Computed values

9R-barium ruthenate was studied in BLYP, where its Ru spin moment equals 0.73 μ_B.

Within AM05, ruthenium(IV) oxide in Pa-3 is found to have a Ru spin moment of 0.00 μ_B.

Ba4Ru3O10 in Cmce was studied in DFT-r2SCAN, where its Ru spin moment equals 1.08 μ_B. In the lab, Ba4Ru3O10 (Cmce) shows an ordered moment of 1 μB (for Ru, neutron powder diffraction).

layered perovskite distrontium ruthenate was studied in DFT-PBE, where its Ru spin moment equals 0.00 μ_B.

CsCl-type RuGa was studied in PBE0, where its Ru spin moment equals 0.00 μ_B.